DFT results

| compound | space group | system | lab value | theory | remark | result |
|---|---|---|---|---|---|---|
| MoPt2Si3 | Pmc21 | neutral Pt-on-Si antisite (next to 4 Mo and 2 Pt), 24-atom cell, from the pure elements | - | r2SCAN | - | defect formation energy 2.55 eV |
| Ta8Au (110) surface | I4/mmm, #139 | 20.4 Å film | - | r2SCAN | - | work function 4.82 eV |
| MoMnIrSi | F-43m | (110) surface, 4.2 Å film | - | PBEsol | doubtful | work function 4.68 eV |
| PbClI | P3m1, #156 | 2D sheet, 2 layers | - | r²SCAN+rVV10 | doubtful | electron affinity 3.70 eV |
| Co4GaGe3 | R3 | Ni substituting for Co (next to 6 Co, 1 Ga and 6 Ge), 1 in 16 | - | r2SCAN | - | density of states within about 0.4 eV of the Fermi level 0.407 states/eV per atom; spin polarisation near the Fermi level -17.76 %; net spin moment of the cell 8.956 μB; largest spin moment on one atom 0.884 μB |
| 4Hb-TaSe2 | P63/mmc | O substituting for Se (site 2 of 2), 1 in 24 | - | r²SCAN+D3(BJ) | - | substitution energy -1.86 eV |
| Sc6OsTe2 | P-62m | I substituting for Te, 1 in 6 | - | PBEsol | - | substitution energy 1.06 eV |
| orthorhombic yttrium orthoferrite | - | - | volume = 11.19 Å³/atom (diffraction) | PBEsol | - | volume 10.5 Å³ per atom |
| Ag2Zn3Ga2 (100) surface | C2/m, #12 | 17.3 Å film | - | HSE06 | - | calculated band gap 0.00 eV |
| ZnNi2Se4 | I4_1/amd, #141 | neutral zinc antisite on the nickel site, 28-atom cell, from the pure elements | - | HSE06 | doubtful: it includes the strain energy of another functional's geometry | defect formation energy -0.49 eV |
| Mg2ScNbO6 | R3 | S substituting for O (site 1 of 2), 1 in 24 | - | AM05 | doubtful: it includes the strain energy of another functional's geometry | substitution energy 4.33 eV |
| Ti2NbRh3 (110) surface | P4/mmm, #123 | 6.2 Å film | - | optB88-vdW | - | work function 4.47 eV |
| MnP-type PdSi | Pnma | - | formation enthalpy = -57.8 kJ/mol | rev-vdW-DF2 | doubtful: it includes the strain energy of another functional's geometry | energy of formation -0.53 eV per atom |
| NbW3S6Se2 | P-6m2, #187 | neutral tungsten vacancy defect (site 2 of 2), 36-atom cell | - | r²SCAN+rVV10 | - | mean outward shift of the defect site's first shell of neighbours 0.040 Å; largest shift of a host atom 0.321 Å |
| Sr2Pd4Sn3As | P-4m2, #115 | silver at the palladium position (site 3 of 3), 1 in 16 | - | r2SCAN | - | lattice constant a 4.663 Å; lattice constant c 10.51 Å; mean distance from the doped site to its 5 nearest neighbours 2.784 Å; change in volume per atom 0.777 % |
| yttrium scandate (YScO3) | R3, #146 | lead at the scandium position (site 2 of 2), 1 in 8 | - | WC | - | net spin moment of the cell 1 μB; largest spin moment on one atom 0.211 μB |